Simulation summary

## ordered In0.125Ga0.875Se0.875S0.125 (space group P3m1), +2% uniaxial strain parallel to [11-20]
PBE0@PBE results
calculated band gap: 1.92 eV

## MnZrO3 (space group R-3)
rigid-ion Morse (force field) results
volume: 12.7 Å³/atom

## Sr2MnCoO6 (space group Fm-3m)
PBE results
lattice constant a: 7.708 Å
density: 5.586 g/cm³
mean distance to the nearest neighbour: 2.084 Å

## CdAl2Bi2 (space group Cmmm)
LDA results
density of states within about 0.2 eV of the Fermi level: 0.485 states/eV per atom

## Fe3SO6 (space group R3)
r2SCAN results
density of states within about 0.2 eV of the Fermi level: 0.509 states/eV per atom
spin polarisation near the Fermi level: -92.06 %
largest spin moment on one atom: 3.827 μB

## ordered PbMgS1.75Se0.25 (space group Cm)
HSE06@PBE results
calculated smallest direct gap: 2.248 eV

## cubic ScN, -1.2% uniaxial strain parallel to [110]
RPBE results
volume: 11.7 Å³/atom
measured: unstrained ScN (Fm-3m): volume 11.39 Å³/atom (diffraction)

## 3R-MoS2
LDA results
calculated smallest direct gap: 1.599 eV

## tetragonal WO3 (space group P4/ncc)
PBEsol results
remark: doubtful
hole mass (harmonic mean over directions): 1.767 m_e

## TiMoCo (space group Ima2)
PBEsol results
formation energy: -0.19 eV/atom

## Ni6AuHg (space group P-6m2)
PET-OMat-S (machine-learned potential) results
formation energy: 0.15 eV/atom

## GaSn (space group Pm-3m)
PBE results
density of states within about 0.2 eV of the Fermi level: 0.487 states/eV per atom
mean Fermi velocity: 13.42 10⁵ m/s
energy relative to the Imm2 structure: -8.28 meV/atom

## cubic Laves phase ZrV2, -3.6% (001) biaxial strain
r2SCAN results
density: 6.570 g/cm³
mean distance to the nearest neighbour: 2.654 Å
shortest distance from Zr to its first shell of neighbours: 2.961 Å
longest distance from Zr to its first shell of neighbours: 3.183 Å
strain normal to the (001) plane: 6.398 %
measured: unstrained ZrV2 (Fd-3m): density 6.4 g/cm³

## PdCuSnBi (space group P3m1)
MACE-MPA-0 (machine-learned potential) results
bulk modulus: 74 GPa

## ordered Al0.5In0.5Sb (space group F-43m)
PBE+D3 results
formation energy: -0.14 eV/atom

## ZrMoMn2Ru4 (space group R-3m), (0001)-plane biaxial strain: +1.5%, cell clamped out of plane
PBEsol results
density of states within about 0.2 eV of the Fermi level: 0.727 states/eV per atom
spin polarisation near the Fermi level: 63.70 %
largest spin moment on one atom: 3.323 μB
energy relative to the unstrained cell: 9.469 meV/atom
mean in-plane stress, positive in tension: 7.386 GPa